{"formula": "CoCuAl2", "sg": "P4mm", "xc": "DFT-PBE", "atomic volume [Å³/atom]": 13.1}
{"formula": "rock-salt lead monotelluride", "xc": "rVV10", "atomic volume [Å³/atom]": 35.9, "experimental value": "volume = 33.90 Å³/atom (diffraction)"}
{"formula": "CoCu", "sg": "Pm-3m", "xc": "DFT-PBEsol", "atomic volume [Å³/atom]": 10.9}
{"formula": "orthorhombic iron tetraboride", "xc": "DFT-PBEsol", "atomic volume [Å³/atom]": 7.0, "experimental value": "volume = 7.28 Å³/atom (diffraction)"}